At the r2SCAN meta-GGA level, Mg2CoSn (space group P63/mmc) (+1% biaxial strain in the (0001) plane) shows a DOS within ~0.2 eV of E_F of 0.591 states/eV per atom, an E_strain of 2.741 meV/atom and a mean in-plane stress σ_∥ (positive = tensile) of 2.148 GPa.
At the HSE06 hybrid DFT level, Hf3Zr3PdSb2 (space group P-62m) shows a DOS within ~0.2 eV of E_F of 0.454 states/eV per atom.
In the lab, NpP (Fm-3m) shows an ordered moment of 2.2 μB (for Np). According to PBEsol+SOC, rock salt NpP has a DOS within ~0.2 eV of E_F of 2.659 states/eV per atom, a largest on-site spin moment of 2.852 μB and a maximum absolute local orbital moment of 3.409 μB.
At the r2SCAN meta-GGA level, ReMoSe4 (space group P-6m2) shows a DOS within ~0.2 eV of E_F of 0.373 states/eV per atom, a DOS spin polarization near E_F of 78.91 % and a largest on-site spin moment of 0.916 μB.
According to DFT (PBEsol), CuAgPS4 (space group I-4) (+1.5% biaxial (001) strain at constant perpendicular cell length) (remark: doubtful: the average over energy may be far from the value at the Fermi level itself, and can even change the other way) has a DOS within ~0.2 eV of E_F of 0.646 states/eV per atom.
According to HSE06 hybrid DFT, Ir4ScMg (space group F-43m) (uniaxial strain ε = +1% along [111]) has a DOS within ~0.2 eV of E_F of 0.639 states/eV per atom, an E_strain of 1.571 meV/atom and a uniaxial tensile stress (negative in compression) of 2.996 GPa.
At the DFT (PBEsol) level, CuB2SiO6 (space group R-3) shows a DOS within ~0.2 eV of E_F of 0.487 states/eV per atom, a DOS spin polarization near E_F of -100 % and a largest on-site spin moment of 0.662 μB.
According to LAK, Mg3Pt3Ga2 (space group Immm) has a DOS within ~0.2 eV of E_F of 0.264 states/eV per atom.
According to DFT (PBEsol), Cs3RbK2As2 (space group P3m1) (on the lattice of Cs3RbK2Sb2) has a DOS within ~0.2 eV of E_F of 0.787 states/eV per atom.
At the BEEF-vdW level, Al2Ni3PdHf2 (space group P3m1) (uniaxial strain ε = -1.5% along [11-20]) shows a DOS within ~0.2 eV of E_F of 0.595 states/eV per atom.
At the WC level, SnCo7 (space group Fm-3m) (constrained to the Pd7Sn lattice) shows a DOS within ~0.2 eV of E_F of 1.843 states/eV per atom, a DOS spin polarization near E_F of -75.91 % and a largest on-site spin moment of 1.998 μB.
According to r2SCAN+D3(BJ), AuF2 (space group Cmce) (remark: doubtful: a missing or small moment may come from starting with too little spin, or none) has a DOS within ~0.2 eV of E_F of 0.450 states/eV per atom.
According to SCAN, TaAs (space group P-62m) has a DOS within ~0.2 eV of E_F of 0.408 states/eV per atom.
According to MS0, CoTa5Si2 (space group P-4m2) (constrained to the V5CoSi2 lattice) has a DOS within ~0.2 eV of E_F of 0.445 states/eV per atom.
At the DFT (PBEsol) level, Ru3V2Y (space group P4/mmm) shows a DOS within ~0.2 eV of E_F of 0.885 states/eV per atom.
At the r2SCAN meta-GGA level, CuV5Si2 (space group P-4m2) shows a DOS within ~0.2 eV of E_F of 0.798 states/eV per atom.